optB86b-vdW gives TaTe3 [Cmcm] a calculated band gap of 0.00 eV.
DD-r2SCANH with spin-orbit coupling predicts that Cd2SeS [P3m1] has a calculated band gap of 2.07 eV.
DFT-HSE06 predicts that Ga3AlSb4 [P-43m] has a calculated band gap of 1.06 eV.
DFT-r2SCAN predicts that AlZnSr2 [Amm2] has a calculated band gap of 0.00 eV.
DFT-HSE06 gives Ti5Bi4Sr2O18 [P1] a calculated band gap of 3.88 eV.
DFT-HSE06 gives chalcopyrite-type CuPN2 a calculated band gap of 3.29 eV.
DFT-r2SCAN predicts that CoTi5Sb2 [I4/mcm] has a calculated band gap of 0.00 eV.
DFT-HSE06 gives kesterite ZnAg2GeS4 a calculated band gap of 2.16 eV. Experimentally, ZnAg2GeS4 (phase not stated) has a band gap of 2.5 eV (powder).
DFT-HSE06 gives Cu2Li7N3 [R-3m] a calculated band gap of 1.07 eV.
DFT-HSE06 gives Li2ZnSnS4 [Pc] a calculated band gap of 3.36 eV. In experiments on it, the band gap is 2.87 eV (powder, diffuse reflectance).
DFT-r2SCAN gives SnNbCo2 [Fm-3m] a calculated band gap of 0.00 eV.
DFT-HSE06 predicts that InBi3O7 [C2221] has a calculated band gap of 0.39 eV.
DFT-HSE06 predicts that Ga8As7P [F-43m] has a calculated band gap of 1.43 eV.
DFT-r2SCAN gives TaCu3Se2S2 [Cmm2] a calculated band gap of 1.88 eV.
HSE06+D3 gives Ag2SiSeS2 [Cmc21] a calculated band gap of 2.27 eV.
DFT-HSE06 predicts that LiGaTeS [I212121] has a calculated band gap of 3.01 eV.
an optimally tuned hybrid with spin-orbit coupling gives BaGaBO3F2 [P-62c] a calculated band gap of 8.93 eV.
DFT-HSE06 gives CdCs2Te2 [Ibam] a calculated band gap of 2.73 eV.
revTPSS predicts that Ti3CN2 [Immm] has a calculated band gap of 0.00 eV.
DFT-HSE06 gives C2N2 [Pbca] a calculated band gap of 5.91 eV.
DFT-r2SCAN gives 6H-perovskite Ir2NiBa3O9 a calculated band gap of 0.00 eV.
DFT-HSE06 gives SrLaO4 [Cm] a calculated band gap of 1.76 eV.
r2SCANh gives La3SbO7 [Cmcm] a calculated band gap of 4.58 eV.
DFT-HSE06 predicts that Bi2Ca2Sr2O [I4/mmm] has a calculated band gap of 1.35 eV.
DFT-HSE06 gives MnLi3O3 [P42/mnm] a calculated band gap of 4.01 eV.
r2SCAN+rVV10 gives CaBe2P2 [P-3m1] a calculated band gap of 0.99 eV.
DFT-HSE06 predicts that Ti2MgO5 [C2/c] has a calculated band gap of 4.35 eV. In the lab, Ti2MgO5 (Cmcm) shows a band gap of 3.6 eV (298 K).
DFT-HSE06 gives Hg2MgTe3 [Cc] a calculated band gap of 1.05 eV.
DD-r2SCANH gives Al2CaSiN4 [I-42m] a calculated band gap of 5.39 eV.
DFT-r2SCAN predicts that La2S3 [P21/m] has a calculated band gap of 1.60 eV. When La2S3 (phase not stated) is measured, the band gap is 2.91 eV.
DFT-HSE06 predicts that CaGaO4B [Ccc2] has a calculated band gap of 5.86 eV.
r2SCANh predicts that Zn2HgMgS4 [I-42m] has a calculated band gap of 2.69 eV.